Calculated properties

orthorhombic VNbO4 [Cmmm, #65], +1% equibiaxial strain in (001) by MACE-MPA-0 (machine-learned potential) → volume 12 Å³/atom
tetragonal MgGeZn2O4 [P-42m, #111] by SevenNet-0 (machine-learned potential) → volume 13 Å³/atom
monoclinic Cd3S2Se [Cm, #8] by Stillinger-Weber (force field) → volume 26 Å³/atom
tetragonal LaSi2TaO8 [I-4m2, #119], pressure: 7.5 GPa by SevenNet-0+D3(BJ) (machine-learned potential) → volume 11 Å³/atom
Cu3S2Se [P-6m2] by DFT (PBEsol) → volume 17 Å³/atom
CsAgF3 perovskite [I4/mcm, #140], +2.25% strain applied along the [110] axis by DFT-LDA → volume 16 Å³/atom [expt.: unstrained CsAgF3 (I4/mcm): volume = 17.94 Å³/atom (diffraction)]
rhombohedral HgZnTe2 [R3m, #160], -1% equibiaxial strain in (11-20) by DFT (PBEsol) → volume 31 Å³/atom
tetragonal Sr2HfTiO6 [I4/m, #87], -1% equibiaxial strain in (001) by DFT (PBEsol) → volume 12 Å³/atom